Computed values

| Formula | Symmetry | System | Theory | Remark | Result | expt. |
|---|---|---|---|---|---|---|
| MgCdAl₄O₈ | #216 | - | PBEsol+D4 | - | Debye temperature from elastic constants 659.9 K | - |
| Ba2BiTaO6 | C2/m | -2% uniaxial strain along [001] | HSEsol | - | calculated direct gap Eg,dir 3.465 eV | Ba2BiTaO6 (R-3): band gap = 3.2 eV (film, 40 nm, optical absorption) |
| In₄SbAs₅ | #44 | - | hybrid DFT (HSE06) | - | heat of formation -0.2 eV per atom | - |
| KRbMg₂Ag₂Te₄ | #21 | - | evGW@r2SCAN | - | calculated energy gap 2.9 eV | - |
| AgZn2Ga | R3m | +2.25% shear strain between [1-100] and [11-20] | PET-MAD-S 1.6 (machine-learned potential) | - | E_strain 0.388 meV per atom; shear stress component 0.340 GPa | - |
| H₄SnNBr₃ | #146 | - | MACE-MPA-0 (machine-learned potential) | - | bulk modulus B 11 GPa | - |
| Nb₆CN₂ | #162 | - | MACE-MPA-0 (machine-learned potential) | - | cell volume per atom 14 A^3/atom | - |
| ScSbV₂O₈ | #3 | - | hybrid DFT (HSE06) | - | cell volume per atom 20 A^3/atom | - |
| rhombohedral BaTiO₃ | - | - | PET-OMat-S (machine-learned potential) | - | cell volume per atom 14 A^3/atom | volume = 12.84 Å³/atom (diffraction) |
| NbGaBr₆ | #148 | - | optB88-vdW | - | calculated direct gap Eg,dir 0.826 eV | - |
| Sn₅STe₄ | #12 | - | optPBE-vdW | doubtful: it includes the strain energy of another functional's geometry | heat of formation -0.3 eV per atom | - |
| CuHg₂AlTe₄ | #121 | - | DFT-LDA | without LO-TO splitting | top zone-centre optical mode 309 cm-1 | - |
| TlHSe | #107 | - | hybrid DFT (HSE06) | - | calculated direct gap Eg,dir 2.181 eV | - |
| BCl₃ | #176 | at 1 gigapascals | PET-OMat-S+D3(BJ) (machine-learned potential) | - | lowest zone-center optical phonon frequency (negative if imaginary) 41.41 cm-1 | - |
| TlClBr2 | P1 | - | DFT-LDA | - | electron effective mass 0.35 m₀ | - |
| AuGaSSe | #186 | - | HSE06+D3(BJ) | - | lowest zone-center optical phonon frequency (negative if imaginary) 13.36 cm-1 | - |
| alpha-Sr₂VO₄ | - | under biaxial strain of +1% in the (001) plane | r2SCAN+rVV10 | - | magnetic moment per atom 0.1 μB/atom | - |
| BaSrI4 | R-3m | - | rev-vdW-DF2 | - | cell volume per atom 46 A^3/atom | - |
| AgHSe | #39 | - | RPA@r2SCAN | - | heat of formation 0.0 eV per atom | - |
| AgGaSn₂ | #123 | - | hybrid DFT (HSE06) | - | average DOS within approximately ±0.2 eV of the Fermi level 0.327 states/eV per atom; average electron speed at the Fermi level 10.81 10⁵ m/s | - |
| V₆Mo | #148 | under biaxial strain of -3% in the (0001) plane | DFT (PBEsol) | - | lowest zone-center optical phonon frequency (negative if imaginary) 151.5 cm-1 | - |
| Ga2AlB2Sb5 | R3m | - | SCAN+rVV10 | - | cell volume per atom 24 A^3/atom | - |
| Na₂Li₂Cd₂Se₃S | #5 | - | PET-MAD-S 1.6 (machine-learned potential) | - | heat of formation -1.1 eV per atom | - |
| Mg2Hg2Te3Se | Fmm2 | - | B3LYP+SOC | - | bulk modulus B 36 GPa | - |
| NaCaClBr₂ | #63 | - | DFT (r2SCAN) | doubtful | electron effective mass 0.37 m₀ | - |
| SiGe₇ | #115 | [110] axis strained uniaxially by -2% | DFT (r2SCAN) | - | E_strain 3.037 meV per atom; uniaxial tensile stress (negative in compression) -2.139 GPa | - |
| Rb₂CdZrO₄ | #82 | - | DFT (r2SCAN) | - | mh* (harmonic average over directions) 3.209 m₀ | - |
| Be₂PbS₃ | #164 | - | DFT-LDA | - | average DOS within approximately ±0.2 eV of the Fermi level 0.099 states/eV per atom | - |
| Rb4Li4TeSe3 | I4mm | - | DFT (r2SCAN) | - | electron effective mass 0.28 m₀ | - |
| HgP2 | Pna21 | - | r2SCAN+D4+SOC | - | mh* (harmonic average over directions) 0.443 m₀ | - |
| InB₃Sb₂As₂ | #38 | under biaxial strain of -3% in the (001) plane | TM | doubtful: it relaxed to a cell whose proportions differ from the given one's by over 8% | calculated energy gap 0.0 eV | - |
| Sn₂GeSi | #25 | under biaxial strain of +1.5% in the (001) plane | hybrid DFT (HSE06) | - | E_strain 3.912 meV per atom; mean in-plane stress σ∥ (positive = tensile) 1.480 GPa | - |